1. Ni₈AgAu₃ (space group P-6m2, no. 187): PET-OMat-S (machine-learned potential) cell volume per atom 13.4 Å³/atom
2. Mg₂Hf₂Pt₄SbAs₃ (space group C2, no. 5), biaxial ε∥ = -0.8%, (001) plane: optPBE-vdW cell volume per atom 20.2 Å³/atom
3. Pt₈Zr (space group I4/mmm, no. 139): PBEsol cell volume per atom 15.4 Å³/atom
4. Ba2YAuO6 (space group P4/mmm), P4/mmm order with 33% unlike pairs: PET-OMAD-S (machine-learned potential) cell volume per atom 15.2 Å³/atom
5. MnFe₃PtNi₃ (space group Imm2, no. 44), biaxial ε∥ = -0.5%, (001) plane: r2SCAN cell volume per atom 12.2 Å³/atom
6. Fe₃In₄ (space group C2/m, no. 12), under 8 GPa pressure: PBEsol cell volume per atom 16.6 Å³/atom
7. In₃GaTeS₃ (space group Pm, no. 6), biaxial ε∥ = -1%, (001) plane: PBEsol cell volume per atom 24.0 Å³/atom
8. Pd2In3Bi (space group Fmm2): PET-OMat-S (machine-learned potential) cell volume per atom 22.2 Å³/atom
9. IrGe (space group P21/c): HSE06 cell volume per atom 14.9 Å³/atom; vs experiment: IrGe (Pnma): volume 15.37 Å³/atom (diffraction)
10. monoclinic aluminium niobate, ε_[010] = -1.6%, uniaxial: r2SCAN cell volume per atom 11.7 Å³/atom
11. ordered W₀.₅Mo₀.₅O₃ (space group R3m, no. 160), biaxial ε∥ = -1%, (0001) plane: r2SCAN cell volume per atom 14.0 Å³/atom
12. CdZnSSe (space group R3m): PET-OMat-S (machine-learned potential) cell volume per atom 24.8 Å³/atom
13. Eu₂H₃Cl (space group P-3m1, no. 164), biaxial ε∥ = +2.4%, (0001) plane: r2SCAN cell volume per atom 16.3 Å³/atom
14. GdNiO2 (space group P4/mmm), at 4 GPa: PET-OMat-S (machine-learned potential) cell volume per atom 11.9 Å³/atom
15. Rb₂K₂ZnP₂ (space group R-3m, no. 166): PBEsol+D3 cell volume per atom 34.3 Å³/atom
16. Mg₂AgO₆I (space group R3, no. 146), R3 chemical order, 25% hetero-pairs: SevenNet-0 (machine-learned potential) cell volume per atom 11.6 Å³/atom